ordered ZnSe0.25Te0.75 [P-4m2, No. 115] by DFT (r2SCAN) -> computed Eg 1.61 eV
Pb2BiVO6 [P4/mmm], at 4 GPa by DFT (PBEsol) (remark: not the ground state) -> average volume per atom 13.6 A^3/atom [observed: Pb2BiVO6 (Pc) at ambient pressure: volume 16.36 Å³/atom (diffraction)]
SnGeC6 [P-42m] by DFT (PBEsol) -> average volume per atom 9.5 A^3/atom
ZrTi2GeO8 [P2, No. 3], uniaxial strain ε = -1.5% along [010] by rigid-ion Morse (force field) -> average volume per atom 11.8 A^3/atom
MnBi2Te4 [R-3m, No. 166], uniaxial strain ε = +3% along [11-20] by PBE+D3(BJ) (remark: not the ground state) -> largest atomic spin magnetic moment 4.255 μ_B, strain energy 4.051 meV atom⁻¹, longitudinal stress in uniaxial tension (+) or compression (−) 1.407 GPa [observed: unstrained MnBi2Te4 (R-3m): ordered moment 4.04 μB (for Mn, 10 K, neutron powder diffraction)]
ordered CdS0.6Se0.4 [R3m, No. 160], (0001) in-plane biaxial strain of +2% by HSEsol -> computed Eg 1.59 eV
IrAl5Cu [P-6m2, No. 187], (0001) in-plane biaxial strain of +3% by DFT (PBE) -> average volume per atom 15.7 A^3/atom
Tl6SiGeF14 [Cmmm, No. 65] by HSE06@PBE -> computed Eg (direct) 4.665 eV
Y2Bi2AsCl [P3m1] by r²SCAN+D3(BJ) -> average volume per atom 29.8 A^3/atom
2H-WSe2 [P63/mmc] by PBEsol0 -> computed Eg 2.11 eV [observed: band gap 1.3 eV (2H, time-resolved ARPES)]
AgGaOS [P3m1, No. 156], at 5 GPa by DFT (PBEsol) -> density of electronic states g(E) within roughly 0.2 eV on either side of the Fermi level 0.349 states/eV per atom
Sr2NbTiO6 [P4/mmm, No. 123], at 16 GPa by DFT (PBEsol) -> average volume per atom 11.5 A^3/atom